DFT results

According to DFT (PBEsol), TiVMoC2 (titanium vanadium molybdenum carbide) [R3m] has an enthalpy of formation of -0.55 eV/atom.
At the PET-OMat-S (machine-learned potential) level, WMoN2 (tungsten molybdenum nitride) [Pmm2] shows a lowest zone-center optical phonon frequency (negative if imaginary) of 123.1 1/cm.
According to DFT (PBEsol), Ca3AsCl3 [Pm-3m] has a mean atomic volume of 26.3 Å³ per atom.
At the DFT (LDA) level, tetragonal perovskite lead titanate (at 10 GPa) shows a mean atomic volume of 11.3 Å³ per atom. As measured, PbTiO3 (P4mm) at ambient pressure has a volume of 12.62 Å³/atom (298 K, diffraction).
At the DFT (PBEsol) level, Na [Im-3m] (started as I-43d) (remark: doubtful) shows a mean atomic volume of 35.5 Å³ per atom. Measurements on it find a volume of 39.49 Å³/atom (293 K, diffraction).
According to DFT (PBEsol), 2H-silicon carbide [P63mc] (+3% biaxial strain parallel to (0001)) has a C33 of 488.3 GPa, a C44 of 148.4 GPa, an E_strain of 32.23 meV per atom, a mean in-plane stress (negative in compression) of 15.97 GPa, a Poisson's ratio (Hill) of 0.133 and a polycrystalline P-wave velocity of 11.58 km/s. In the lab, unstrained SiC (alpha, P63mc) shows a Poisson's ratio of 0.142 (ceramic, 298 K, sintered, >98 wt% SiC, bulk density 3.14-3.18 g/cm3). In the lab, unstrained SiC (phase not stated) shows a longitudinal speed of sound of 11400 m/s.
At the GFN1-xTB (tight binding) level, Pt (platinum) [Fm-3m] shows a mean atomic volume of 17.3 Å³ per atom. As measured, Pt (Fm-3m) has a volume of 15.08 Å³/atom (diffraction).
At the DFT (PBEsol) level, zincblende indium phosphide shows a mean atomic volume of 25.4 Å³ per atom. Experimentally, it has a volume of 25.27 Å³/atom (diffraction).
At the PET-OMAD-S (machine-learned potential) level, CdGeN2 (cadmium germanium nitride) [R3m] (remark: without LO-TO splitting) shows a maximum zone-center phonon frequency (no LO-TO splitting) of 836 1/cm.
According to rev-vdW-DF2, 2H graphite (carbon) (+1.2% biaxial strain parallel to (0001)) has a bulk modulus of 143 GPa. Experiment gives unstrained C (graphite, P63/mmc) a bulk modulus of 33.8 GPa (298 K, X-ray compression).
At the DFT (PBEsol) level, HfNbN (hafnium niobium nitride) [P4/nmm] (lattice fixed to that of TaNbN) shows a 300 K lattice-scattering resistivity in the basal plane of 49.14 μΩ cm, a phonon-limited resistivity along the c axis at 300 K of 86.01 μΩ cm, an EPC constant λ of 1.202 and a mean free path of electrons at 300 K of 2.348 nm.
At the PET-OMAD-S (machine-learned potential) level, YLuPt2Sb2 (yttrium lutetium platinum antimonide) [P-4m2] shows a Voigt–Reuss–Hill shear modulus of 52.85 GPa, a Young's modulus (Voigt–Reuss–Hill average) of 135.5 GPa, a maximum zone-centre phonon frequency ω_max of the modelled cell of 199.3 1/cm, an alloy formation enthalpy from the F-43m parent compounds YPtSb and LuPtSb of 0.739 meV per atom, a Poisson's ratio (Hill) of 0.282 and a polycrystalline P-wave velocity of 4.000 km/s.
At the DFT (PBEsol) level, TiGeSi [Fdd2] shows a room-temperature resistivity of 12.6 μΩ cm.
According to GFN1-xTB (tight binding), wurtzite boron phosphide (at 2 GPa) (remark: doubtful) has a conduction-band effective mass of 0.55 m_0. In the lab, BP (zincblende, F-43m) at ambient pressure shows an electron mass of 0.67 m_e (300 K).
At the DFT (PBEsol) level, zinc-blende CdTe [F-43m] (at 3 GPa) shows a unit cell dimension a of 6.359 angstrom, a crystal density of 6.200 g cm⁻³, a ⟨dNN⟩ of 2.753 angstrom, a minimum distance from Cd to its nearest neighbors of 2.753 angstrom, a maximum distance from Cd to its first-shell neighbors of 2.753 angstrom and a volume change of -6.046 %. Experimentally, CdTe (F-43m) at ambient pressure has a density of 5.85 g/cm³ (polycrystal, hot-pressed). Experimentally, CdTe (zincblende, F-43m) at ambient pressure has a = 6.47 Å (300 K).
At the DFT (PBEsol) level, Al2PAs [R-3m] shows a mean atomic volume of 17.0 Å³ per atom.